formula; symmetry; system; experiment; theory; remark; result
Rh2PdZn9; P4/mmm; -; -; r2SCAN meta-GGA; -; density of states within about 0.4 eV of the Fermi energy 0.370 states/eV per atom
Y2NO; R-3m; -; -; HSE06 hybrid DFT; doubtful: it includes the strain energy of another functional's geometry; formation enthalpy -2.45 eV atom⁻¹
TaCoAl2; P4/mmm; (110) surface plane, film thickness 8.0 Å; -; r2SCAN meta-GGA; -; surface formation energy 2.16 J m-2
Co2NiAl5; I4mm; (100) surface, 5.9 Å film; -; r2SCAN meta-GGA; -; vacuum work function 4.61 eV
Mo2V2S3Se5; Pm; Bi substitutional on vanadium (Bi_V) (site 2 of 2), sublattice concentration 1/4; -; rVV10; -; substitution energy 4.51 eV
CaTi3Bi4; Fmmm; vanadium substitutional on Ti (site 2 of 2), sublattice concentration 1/12; -; HSE06 hybrid DFT; -; substitution energy 0.90 eV
InGa2Sb3; Cmc21; (110) surface plane, film thickness 8.6 Å; -; vdW-DF-cx; -; calculated band gap Eg 1.04 eV
orthorhombic CaZrO3; Pnma; -; a = 5.759, b = 8.007, c = 5.583 Å (diffraction, on the paper's own axes), density = 4.621 g/cm³ (perovskite type, X-ray cell volume); HSE06 hybrid DFT; -; "lattice parameter along the a axis 5.757 Å; unit-cell edge length b 8.004 Å; lattice constant c 5.576 Å; calculated density 4.635 g/cm^3; avg. NN distance rNN 2.139 Å; minimum interatomic distance 2.089 Å"
MgTiNi4; F-43m; -; -; BEEF-vdW; -; density of states within about 0.4 eV of the Fermi energy 0.901 states/eV per atom
K2Te3; Pnma; Ba substitutional on K (BaK), sublattice concentration 1/16; -; DFT (PBEsol); -; substitution energy -1.40 eV
Cd2OSe; Pnma; (100) surface plane, film thickness 9.0 Å; -; r2SCAN meta-GGA; -; surface formation energy 0.48 J m-2
In3AsSb2; P1; Ge substitutional on In (GeIn) (next to 3 As, 2 In and 1 Sb), sublattice concentration 1/18; -; r2SCAN meta-GGA; doubtful: it includes the strain energy of another functional's geometry; substitution energy 0.70 eV
chalcopyrite AgInSe2; I-42d; Ga substituting for In, 1 in 10; -; r2SCAN meta-GGA; -; substitution energy 0.01 eV
BeCdO2; I-42d; (110) surface, 4.9 Å film; -; DFT (PBEsol); -; surface formation energy 1.02 J m-2
Y8PtSe3S4; R-3m; neutral missing Se atom (VSe), 32-atom simulation cell, with respect to the elemental phases; -; r2SCAN meta-GGA; -; E_form 4.37 eV
Y5Pd4In; P4/mmm; Sr substitutional on Y (SrY) (14-fold site), sublattice concentration 1/20; -; DFT (PBEsol); -; density of states within about 0.4 eV of the Fermi energy 0.648 states/eV per atom